KAlP2O7 (P21/c): calculated and measured properties

Density. Calculations give 2.91 g/cm³ with DFT-r2SCAN and 2.96 g/cm³ with r2SCAN+rVV10. Measurements give 2.923 g/cm³ (monoclinic, experimental density) and 2.927 g/cm³ (monoclinic, calculated from X-ray cell).

Volume. Calculations give 12.24 Å³/atom with r2SCAN+rVV10 and 12.44 Å³/atom with DFT-r2SCAN. In the lab it is 12.34 Å³/atom (diffraction).